compound  space group  case  theory  remark  result  experiment
W₂Mo₂S₇Te  P3m1  -  PBE+D3(BJ)  doubtful  mean electron mass 0.69 m_e  -
Co  Fm-3m  -  r²SCAN  -  density 9.046 g/cm³; mean distance to the nearest neighbour 2.483 Å; lattice constant a 3.511 Å; mean distance from the Co site to its 12 nearest neighbours 2.483 Å  density 8.7 g/cm³ (α, fcc, high-temperature phase), a = 3.54 Å
tantalum niobium nitride (TaNb₂N₃)  Cmcm  Cmcm-type order, 56% pairs of dissimilar atoms  DFT-LDA  -  density of states within about 0.4 eV of the Fermi level 0.202 states/eV per atom  -
ordered AlAs₀.₇₅Sb₀.₂₅  R3m  -  mBJ  -  theoretical smallest direct gap 1.448 eV  -
ordered Cd₀.₅Zn₀.₅Te  P4̄m2  -  PET-OMAD-S (machine-learned potential)  -  bulk modulus 43 GPa  -
intermetallic LiCrRu₂  Fm3̄m  (001) plane strained biaxially by +0.5%  PET-MAD-S 1.6 (machine-learned potential)  without LO-TO splitting  top optical phonon 506 cm-1  -
intermetallic Ru₆Ir  P3̄m1  -  SevenNet-0 (machine-learned potential)  -  shear modulus (Hill average) 27.95 GPa; Young's modulus (Hill average) 81.26 GPa; elastic constant C11 317.7 GPa; elastic constant C12 284.5 GPa; elastic constant C13 269.0 GPa; elastic constant C33 375.2 GPa  -
tin bismuth arsenide (Sn₆BiAs₃)  R3̄m  -  PET-OMat-S (machine-learned potential)  without LO-TO splitting  top optical phonon 114 cm-1  -